Computed values

ZrRuCoGa (space group F-43m) / AM05 (remark: doubtful: it includes the strain energy of another functional's geometry) / formation enthalpy -0.5 eV atom⁻¹
BaEuCu2Se2F2 (space group P4mm), -1% biaxial strain in the (001) plane / PBEsol / magnetization M 0.9 μB per atom
CdHgZn4S6 (space group P3m1) / MACE-MPA-0+D3(BJ) (machine-learned potential) (remark: without LO-TO splitting) / maximum zone-center phonon frequency (no LO-TO splitting) 327 cm-1
orthorhombic PbH3Cl (space group Cmc21, orthorhombic) / PET-OMat-S+D3(BJ) (machine-learned potential) / B0 11 GPa
trigonal AgCu2Al3 (space group P-3m1, trigonal) / HSE06 / theoretical bandgap energy 0.0 eV
trigonal silicon diselenide (SiSe2) (space group P-3m1, trigonal), (0001) in-plane biaxial strain of +2.25% / rVV10 / mean atomic volume 23 A^3/atom; vs expt.: unstrained SiSe2 (Ibam): volume = 28.28 Å³/atom (diffraction)
CaAl2SnO6 (space group P-3m1) / LDA / theoretical bandgap energy 1.0 eV
tetragonal NaLuRhSb (space group P4222, tetragonal) / PET-MAD-S 1.6 (machine-learned potential) / ω_max(Γ) of the simulation cell 250.7 cm-1 / energy relative to the F-43m ordering 123.3 meV atom⁻¹
CuO2 (space group I41/amd) / SevenNet-0 (machine-learned potential) (remark: doubtful: it includes the strain energy of another functional's geometry) / formation enthalpy -0.1 eV atom⁻¹
CCl4 (space group I-42m) / LDA / conduction-band effective mass 1.39 m₀
orthorhombic Nb4Ga3Al (space group Pmm2, orthorhombic) / PET-OMat-S (machine-learned potential) / mean atomic volume 17 A^3/atom
MoSi2-type Cr2Al, +1.5% uniaxial deformation along [001] / TM / near-Fermi-level density of states (DOS, window half-width ≈ 0.2 eV) 0.830 states/eV per atom / average electron speed at the Fermi level 2.850 10⁵ m/s / strain energy per atom 2.003 meV atom⁻¹ / uniaxial normal stress (compression negative) 3.542 GPa
trigonal TaMoCN (space group P3m1, trigonal), (0001) in-plane biaxial strain of -1% / SevenNet-0 (machine-learned potential) / strain energy per atom 3.068 meV atom⁻¹ / mean in-plane stress σ∥ (positive = tensile) -4.646 GPa
monoclinic PbMg2Zn2SeTe4 (space group Cm, monoclinic) / HSE06 / theoretical bandgap energy 1.9 eV
triclinic C16H30Si2 (space group P-1, triclinic), at 0.5 GPa / non-SCC DFTB+LJ (tight binding) / theoretical minimum vertical band gap 4.215 eV
monoclinic CaAu2GeS2Se2 (space group C2, monoclinic), (100) in-plane biaxial strain of +1.2% / HSE06+D3 / longest Au bond length in the first coordination shell 2.438 angstrom / lattice strain perpendicular to the (100) planes -1.695 %
tetragonal Ti3NiRh2 (space group P4/mmm, tetragonal) / PBEsol / formation enthalpy -0.6 eV atom⁻¹
Ca5Cd2 (space group C2/c) / MACE-MPA-0 (machine-learned potential) (remark: doubtful: it relaxed to a cell whose proportions differ from the given one's by over 8%) / B0 20 GPa
cubic Cs2NaYbCl6 (space group Fm-3m, cubic), (001) in-plane biaxial strain of -1.2% / PET-OMat-S (machine-learned potential) / strain energy per atom 1.155 meV atom⁻¹ / mean in-plane stress σ∥ (positive = tensile) -0.508 GPa
cubic TaMnCoAl (space group F-43m, cubic) / GAM / mean atomic volume 13 A^3/atom
monoclinic Na5InF8 (space group C2/m, monoclinic) / HSE06 / mean distance between the sodium site and the 6 closest atoms 2.489 angstrom
rhombohedral Bi6TeO12 (space group R-3, rhombohedral) / r2SCAN / B0 79 GPa
cubic nitrogen (N) (space group Pa-3, cubic) / vdW-DF2 / mean atomic volume 18 A^3/atom
orthorhombic TiCr2NbO8 (space group C222, orthorhombic), at 6 GPa / r²SCAN+SOC / near-Fermi-level density of states (DOS, window half-width ≈ 0.4 eV) 0.178 states/eV per atom / max. atomic spin moment ms 2.456 μ_B / largest magnitude of the atomic orbital moment μL 0.032 μ_B
rhombohedral LuSF (space group R-3m, rhombohedral) / r²SCAN+D3(BJ)-ATM / hole eff. mass (directional harmonic avg.) 0.546 m₀
monoclinic Ba2Zn2PAsO (space group Cm, monoclinic) / LDA / conduction-band effective mass 0.27 m₀
Ag6PNbS8 (space group P-4m2) / PBEsol / formation enthalpy -0.3 eV atom⁻¹
monoclinic Si2H2Cl4 (space group P21/c, monoclinic) / rVV10 (remark: doubtful) / hole eff. mass (directional harmonic avg.) 2.567 m₀
monoclinic HfZrTi2S4Se4 (space group C2/m, monoclinic), at 1 GPa / rVV10 / mean atomic volume 22 A^3/atom
Sb2InSn (space group Cmmm) / r2SCAN / theoretical bandgap energy 0.0 eV
Nb4Mn4Ni4Tl3Ga (space group P-43m) / PBEsol (remark: not the ground state) / mean atomic volume 14 A^3/atom
tetragonal Ta5Mn4Ir (space group P4/mmm, tetragonal) / HSE06 / formation enthalpy 0.2 eV atom⁻¹